Q: What does HISS give for intermetallic Ba5Ag (P4/mmm)?
A: The calculated band gap is 0.0 eV.

Q: What does HSE06 give for the (010) surface plane of Cs2PbBrI3 (Immm) (thickness t = 9.3 Å)?
A: The calculated band gap is 2.9 eV.

Task: estimate the HSE06 result for the (11-20) surface of MgCdS2 (R3m) (4.1 Å film).
Answer: calculated band gap 3.7 eV

Task: estimate the HSE06 result for ZnCd3SSeTe2 (Pm).
Answer: calculated band gap 1.4 eV

Task: estimate the r²SCAN result for the (110) surface plane of intermetallic NbIr5Ga4 (P4/mmm) (thickness t = 4.2 Å).
Answer: calculated band gap 0.0 eV

Q: What does r²SCAN give for Ag2Cu3AuI8 (C2)?
A: The calculated band gap is 0.0 eV.

Q: What does r²SCAN give for the (110) surface of In2AsSb (Pmc21) (11.6 Å film)?
A: The calculated band gap is 0.8 eV.
Experiment gives InAs0.50Sb0.50 (alloy, zinc blende, F-43m) a band gap of 0.11 eV (film, 5 K, magneto-infrared transmission).

Q: What does HSE06 give for the (100) surface plane of intermetallic SrCa2Zn2 (I4/mmm) (thickness t = 9.8 Å)?
A: The calculated band gap is 0.0 eV.

Task: estimate the BEEF-vdW result for the (110) surface plane of intermetallic BaHg2 (Imma) (thickness t = 6.5 Å).
Answer: calculated band gap 0.0 eV

Q: What does r²SCAN give for the (100) surface plane of Ca3Hf2TaN6 (calcium hafnium tantalum nitride) (C2/m) (thickness t = 6.9 Å)?
A: The calculated band gap is 0.0 eV.

Task: estimate the HISS result for the (11-20) surface plane of Mo2C (molybdenum carbide) (R-3m) (thickness t = 5.9 Å).
Answer: calculated band gap 0.0 eV
Measurements on bulk Mo2C (hexagonal, L'3 type, P63/mmc) find a band gap of 0 eV (a metal, no gap).

Q: What does HSE06 give for the (100) surface plane of In4GaAs5 (indium gallium arsenide) (I-4) (thickness t = 9.5 Å)?
A: The calculated band gap is 1.3 eV.
Experiment gives Ga0.2In0.8As (alloy, F-43m) a band gap of 0.51 eV (film, 300 K, direct; epitaxial single crystal on (100) GaAs, n = 1e17-1e18 cm-3, electroreflectance).

Q: What does r²SCAN+D3(BJ) give for the (111) surface plane of body-centered cubic V (thickness t = 12.0 Å)?
A: The calculated band gap is 0.0 eV.
In the lab, bulk V (Im-3m) shows a band gap of 0 eV (a metal, no gap).

Task: estimate the PBEsol result for Bi3Sb2Te2 (C2/m).
Answer: calculated band gap 0.0 eV

Task: estimate the GW (G0W0 from r²SCAN) result for CdSn5Te5S (Cm).
Answer: calculated band gap 0.4 eV

Task: estimate the HSE06 result for Ba3PbMg2F12 (barium lead magnesium fluoride) (Amm2).
Answer: calculated band gap 7.2 eV

Q: What does HSE06 give for the (100) surface plane of GaAlSb2 (gallium aluminum antimonide) (Pmn21) (thickness t = 4.3 Å)?
A: The calculated band gap is 2.0 eV.

Q: What does PBEsol give for the (110) surface plane of Ba2Bi2S5 (barium bismuth sulfide) (C2/m) (thickness t = 9.7 Å)?
A: The calculated band gap is 1.3 eV.

Task: estimate the HSE06 result for CeAl2Ge2 (cerium aluminum germanide) (P-3m1).
Answer: calculated band gap 0.0 eV

Q: What does TM give for AlBN2 (Pc)?
A: The calculated band gap is 2.8 eV.

Q: What does PBE0@PBE give for Ge2SSe (Pmc21)?
A: The calculated band gap is 1.9 eV.
Measurements on Ge2SSe (alloy, Pnma) find a band gap of 1.28 eV (optical absorption).

Q: What does HSE06 give for the (010) surface of PbCuF4 (C2/m) (11.5 Å film)?
A: The calculated band gap is 3.2 eV.

Task: estimate the HSE12s result for ScInSnF6 (scandium indium tin fluoride) (P3).
Answer: calculated band gap 4.2 eV

Task: estimate the r²SCAN result for Co6BGe2 (P-62m).
Answer: calculated band gap 0.0 eV

Task: estimate the PBEsol result for the (010) surface plane of ScNbO4 (scandium niobium oxide) (C2/c) (thickness t = 10.5 Å) (remark: doubtful: the cells may differ in a second way, such as a distortion that only some of them made, so their differences needn't come from the stated change).
Answer: calculated band gap 3.4 eV
As measured, bulk ScNbO4 (monoclinic wolframite-type, P2/c) has a band gap of 4.8 eV (powder, UV-vis diffuse reflectance).

Task: estimate the r²SCAN result for NaAlPH (Cmc21).
Answer: calculated band gap 2.7 eV

Q: What does HSE06 give for the (010) surface plane of KCaBrI2 (P21/m) (thickness t = 6.9 Å)?
A: The calculated band gap is 4.4 eV.

Q: What does HSE06 give for the (110) surface plane of BaSnNb2O8 (barium tin niobium oxide) (C2/m) (thickness t = 10.0 Å)?
A: The calculated band gap is 5.4 eV.

Q: What does HSE12s give for a thin film exposing the (110) face of Sn3AsTe2 (film thickness ~12 Å, plane indexed on the ordered lattice, Ti replacing the outermost Sn atoms)?
A: The calculated band gap is 0.0 eV.

Q: What does HSE06 give for the (11-20) surface plane of Sc4InGeC2 (P-6m2) (thickness t = 8.2 Å)?
A: The calculated band gap is 0.0 eV.

Task: estimate the HISS result for the (010) surface plane of MgZn2Te3 (magnesium zinc telluride) (Cmc21) (thickness t = 11.4 Å).
Answer: calculated band gap 3.0 eV

Q: What does HSE06 give for Y2Sc2GeBiTe2 (P2/m)?
A: The calculated band gap is 0.0 eV.